First-principles data

Formula; Space group; Case; observed; Theory; Remark; Theoretical band gap [eV]
Ag2CdSiTe3Se; Cm; -; -; DD-RSH-CAM with spin-orbit coupling; -; 1.22
Hf8GeTe7Se32; C2/m; -; -; HSE06 hybrid DFT; -; 0.26
Ag2BeSiTe4; I-42m; -; -; HSE06+D3; -; 0.88
PbSnS2; Pmc21; -; PbSnS2 (Pnma): optical gap 1.05 eV; HSE06 hybrid DFT; -; 1.18
MgO2; Pa-3; -; MgO2 (Pa-3): optical gap 4.41 eV (nanostructure, UV-Vis absorption); r2SCAN meta-GGA; -; 4.69
AgGa3P2Te2; P-4m2; -; -; r2SCAN+rVV10; -; 0.48
BaSn3O4; P-62c; -; -; HSE06 hybrid DFT; -; 2.56
Ba3Se2O9; P63/mmc; -; -; G0W0 with spin-orbit coupling; -; 4.81
Sr24Ca7MnO32; R3m; -; -; PBE0; -; 5.11
Cu2MgSiS4; Pmn21; -; band gap 3.2 eV (orthorhombic); an optimally tuned hybrid with spin-orbit coupling; -; 3.45
ScMoO4; P-1; -; -; r2SCANh; -; 1.76
BaTbAgS3; C2/m; -; -; DD-RSH-CAM; 4f levels left out; 2.29
Zr2AsTe2; R-3m; -; -; vdW-DF3-opt2; -; 0.00
YMoN3; C2/c; -; -; G0W0 with spin-orbit coupling; -; 3.08
Ba2ZnWO6; Fm-3m; -; -; r2SCAN+rVV10; -; 3.39
Zn12CrW11O48; C2; spin polarisation off; -; r2SCANh; -; 2.90